First-principles data

DFT (r2SCAN) run on CrSn2 (P6222, hexagonal) finished: electronic DOS in a window of about ±0.2 eV centered on the Fermi energy = 0.575 states/eV per atom, spin polarization ratio near the Fermi energy = -4.88 %, maximum spin magnetic moment on a single atom = 3.924 μB
TASK run on Lu2O2Cl5 (Cmmm, orthorhombic) finished: electronic DOS in a window of about ±0.2 eV centered on the Fermi energy = 1.506 states/eV per atom
DFT-LDA run on Ti3Cu4 (I4/mmm, tetragonal) finished: electronic DOS in a window of about ±0.2 eV centered on the Fermi energy = 0.607 states/eV per atom, spin polarization ratio near the Fermi energy = -0.67 %, maximum spin magnetic moment on a single atom = 0.201 μB [measured: ordered moment 0.17 μB (single crystal, for Ti, 5 K, single-crystal neutron diffraction)]
DFT (PBEsol) run on Ir7Al (I4/mmm, tetragonal), constrained to the Ni7Al lattice finished: electronic DOS in a window of about ±0.2 eV centered on the Fermi energy = 0.502 states/eV per atom
MS0 run on Lu5IrIn4 (P4/mmm, tetragonal), constrained to the Sc5IrIn4 lattice finished: electronic DOS in a window of about ±0.2 eV centered on the Fermi energy = 0.676 states/eV per atom
DFT (PBEsol) run on vanadium(II) oxide (VO) (P-62m, hexagonal), constrained to the TiO lattice finished: electronic DOS in a window of about ±0.2 eV centered on the Fermi energy = 1.053 states/eV per atom, spin polarization ratio near the Fermi energy = 67.87 %, maximum spin magnetic moment on a single atom = 0.902 μB
TM run on AlBSb2 (R3m, rhombohedral), (10-10) in-plane biaxial strain of +2.25%, no out-of-plane cell relaxation finished: electronic DOS in a window of about ±0.2 eV centered on the Fermi energy = 0.031 states/eV per atom
DFT-LDA run on NbIr2 (Cmcm, orthorhombic) finished: electronic DOS in a window of about ±0.2 eV centered on the Fermi energy = 0.871 states/eV per atom
MS-PBEl run on MgCdCo2Ni2In2 (P-4m2), at 2 GPa finished: electronic DOS in a window of about ±0.2 eV centered on the Fermi energy = 0.485 states/eV per atom, spin polarization ratio near the Fermi energy = -18.58 %, maximum spin magnetic moment on a single atom = 1.408 μB
LDA (VWN) run on IrCu2Al3 (P-3m1) finished: electronic DOS in a window of about ±0.2 eV centered on the Fermi energy = 0.268 states/eV per atom
LAK run on Ti2Zr2O (P4/mmm, tetragonal), +1.6% biaxial strain parallel to (110) finished: electronic DOS in a window of about ±0.2 eV centered on the Fermi energy = 0.895 states/eV per atom, strain energy = 6.689 meV/atom, avg. in-plane stress (+ = tension) = 4.078 GPa
PBEsol+U run on dicalcium cuprate (Ca2CuO3) (Immm, orthorhombic), at 5 gigapascals finished: electronic DOS in a window of about ±0.2 eV centered on the Fermi energy = 0.114 states/eV per atom
DFT (PBEsol) run on Co3Ni5 (I-4m2, tetragonal), constrained to the Rh3Ni5 lattice finished: electronic DOS in a window of about ±0.2 eV centered on the Fermi energy = 1.376 states/eV per atom, spin polarization ratio near the Fermi energy = -77.49 %, G_Hill = 78.85 GPa, Young's modulus (Voigt–Reuss–Hill average) = 196.1 GPa, C11 = 195.8 GPa, C12 = 100.2 GPa
DFT (PBEsol) run on IrNi5CuPd (Immm) finished: electronic DOS in a window of about ±0.2 eV centered on the Fermi energy = 1.494 states/eV per atom, spin polarization ratio near the Fermi energy = -35.49 %, maximum spin magnetic moment on a single atom = 0.424 μB
DFT (r2SCAN) run on CoCuIn (I4mm, tetragonal), at 12 gigapascals finished: electronic DOS in a window of about ±0.2 eV centered on the Fermi energy = 0.457 states/eV per atom, average electron speed at the Fermi level = 4.108 10⁵ m/s
DFT (r2SCAN) run on HfCr4Al3 (P4/mmm) finished: electronic DOS in a window of about ±0.2 eV centered on the Fermi energy = 0.410 states/eV per atom, spin polarization ratio near the Fermi energy = -64.84 %, G_Hill = 94.88 GPa, Young's modulus (Voigt–Reuss–Hill average) = 227.7 GPa, C11 = 211.7 GPa, C12 = 74.23 GPa
HSE12 run on Cu4Si (I4/m, tetragonal), -1% [110] uniaxial strain finished: electronic DOS in a window of about ±0.2 eV centered on the Fermi energy = 0.165 states/eV per atom
HSE12s run on PtAu (Pm-3m, cubic) finished: electronic DOS in a window of about ±0.2 eV centered on the Fermi energy = 0.522 states/eV per atom, average electron speed at the Fermi level = 6.408 10⁵ m/s
DFT-LDA run on Hf6CoGa2 (P-62m), at 12 GPa finished: electronic DOS in a window of about ±0.2 eV centered on the Fermi energy = 1.000 states/eV per atom
PBEsol+SOC run on Mo3Pt2 (P63/mmc, hexagonal) finished: electronic DOS in a window of about ±0.2 eV centered on the Fermi energy = 1.249 states/eV per atom
BEEF-vdW run on Y2Ni4AlSi3 (P-4m2, tetragonal), +0.8% biaxial strain parallel to (001) (remark: doubtful) finished: electronic DOS in a window of about ±0.2 eV centered on the Fermi energy = 0.541 states/eV per atom
DFT-LDA run on RuPt (P4/mmm, tetragonal), shear strain of +3.38% between the [001] and [100] directions finished: electronic DOS in a window of about ±0.2 eV centered on the Fermi energy = 1.306 states/eV per atom, average electron speed at the Fermi level = 4.931 10⁵ m/s, strain energy = 11.32 meV/atom, shear stress = 7.577 GPa
BLYP run on AgIn6Sb (P4/mmm) finished: electronic DOS in a window of about ±0.2 eV centered on the Fermi energy = 0.459 states/eV per atom
DFT (PBEsol) run on Hf2Pt3Mn3 (Pmmm, orthorhombic) finished: electronic DOS in a window of about ±0.2 eV centered on the Fermi energy = 0.679 states/eV per atom, spin polarization ratio near the Fermi energy = -70.03 %, maximum spin magnetic moment on a single atom = 2.993 μB
rMS-RPBEl run on AcAgSeO6 (P312, trigonal), constrained to the AcAgTeO6 lattice finished: electronic DOS in a window of about ±0.2 eV centered on the Fermi energy = 0.887 states/eV per atom
PBEsol+SOC run on SnNi5 (P-62m, hexagonal) finished: electronic DOS in a window of about ±0.2 eV centered on the Fermi energy = 1.395 states/eV per atom, maximum spin magnetic moment on a single atom = 0.043 μB
hybrid DFT (HSE06) run on IrRhPb4 (P4/mmm, tetragonal) finished: electronic DOS in a window of about ±0.2 eV centered on the Fermi energy = 0.337 states/eV per atom
DFT (PBEsol) run on La2P (I4/mmm) finished: electronic DOS in a window of about ±0.2 eV centered on the Fermi energy = 1.255 states/eV per atom, G_Hill = 35.61 GPa, Young's modulus (Voigt–Reuss–Hill average) = 90.49 GPa, C11 = 107.2 GPa, C12 = 39.78 GPa, C13 = 42.15 GPa
LAK run on PbHgSeTe (P2/m, monoclinic) finished: electronic DOS in a window of about ±0.2 eV centered on the Fermi energy = 0.203 states/eV per atom
rev-vdW-DF2 run on AuGaSTe (P3m1, trigonal), constrained to the InGaSTe lattice finished: electronic DOS in a window of about ±0.2 eV centered on the Fermi energy = 0.421 states/eV per atom
DFT (r2SCAN) run on Au8In (I4/mmm, tetragonal), -1.5% [110] uniaxial strain (remark: doubtful) finished: electronic DOS in a window of about ±0.2 eV centered on the Fermi energy = 0.306 states/eV per atom
HSE12s run on Si2CGe (Pmc21) finished: electronic DOS in a window of about ±0.2 eV centered on the Fermi energy = 0.028 states/eV per atom